Simulation summary

## CrF$_5$Rb$_2$ [P4/mmm], neutral vacant Cr site, 32-atom cell
hybrid DFT (HSE06) results
remark: doubtful
calculated widest DOS gap near the Fermi level E$_F$: 1.218 eV

## O$_4$SnSr$_2$ [Cmce]
B1WC results
calculated widest DOS gap near the Fermi level E$_F$: 4.377 eV
calculated energy of the lowest unoccupied state relative to the highest occupied state: 4.377 eV
experimental value: optical gap = 4.6 eV (roughly, at an unstated temperature, by optical absorption)

## In5Al3As8 [P222], neutral Al-on-In antisite (site 4 of 4), 32-atom cell
HISS results
calculated widest DOS gap near the Fermi level E$_F$: 1.621 eV
calculated energy of the lowest unoccupied state relative to the highest occupied state: 1.621 eV

## pyrochlore Ge$_2$Lu$_2$O$_7$
hybrid DFT (HSE06) results
calculated widest DOS gap near the Fermi level E$_F$: 5.296 eV
calculated energy of the lowest unoccupied state relative to the highest occupied state: 5.296 eV

## ordered In$_{0.25}$Ga$_{0.5}$Al$_{0.25}$P [Pmm2], neutral vacant Al site, 32-atom cell
hybrid DFT (HSE06) results
remark: doubtful: the moment doesn't fit the electron count, so bands are partly filled on this k-mesh
calculated widest DOS gap near the Fermi level E$_F$: 1.463 eV
calculated energy of the lowest unoccupied state relative to the highest occupied state: 0.000 eV
net magnetic moment of the simulation cell (spin only): 1.502 μ_B
largest local magnetic moment (spin contribution): 0.325 μ_B

## O$_8$Si$_3$Zn$_2$ [C2/m]
hybrid DFT (HSE06) results
calculated widest DOS gap near the Fermi level E$_F$: 4.969 eV
calculated energy of the lowest unoccupied state relative to the highest occupied state: 4.969 eV

## alpha-La$_2$O$_9$W$_2$, Bi substituting for W (5-fold site), 1 in 4
TASK results
remark: doubtful
calculated widest DOS gap near the Fermi level E$_F$: 1.572 eV

## As$_2$InRbZn [C2/m], Ga substituting for Zn, 1 in 6
hybrid DFT (HSE06) results
calculated widest DOS gap near the Fermi level E$_F$: 0.760 eV
calculated energy of the lowest unoccupied state relative to the highest occupied state: 0.000 eV

## AgCu$_2$PS$_4$ [Pmn2$_1$], Br substituting for S (site 1 of 3), 1 in 16
hybrid DFT (HSE06) results
calculated widest DOS gap near the Fermi level E$_F$: 1.041 eV
calculated energy of the lowest unoccupied state relative to the highest occupied state: 0.847 eV
net magnetic moment of the simulation cell (spin only): 1 μ_B
largest local magnetic moment (spin contribution): 0.218 μ_B

## As$_3$CsMg$_4$ [P4/mmm], neutral vacant As site (8-fold site), 32-atom cell
vdW-DF-cx results
remark: doubtful
calculated widest DOS gap near the Fermi level E$_F$: 0.724 eV

## MnB2TiO6 [R-3]
HSEsol results
calculated widest DOS gap near the Fermi level E$_F$: 3.039 eV
calculated energy of the lowest unoccupied state relative to the highest occupied state: 3.039 eV
largest local magnetic moment (spin contribution): 4.464 μ_B

## O$_8$SiTi$_3$ [Cm], vanadium substituting for Ti (5-fold site), 1 in 9
B3PW91 results
calculated widest DOS gap near the Fermi level E$_F$: 3.323 eV
calculated energy of the lowest unoccupied state relative to the highest occupied state: 3.323 eV
net magnetic moment of the simulation cell (spin only): 1 μ_B
largest local magnetic moment (spin contribution): 0.961 μ_B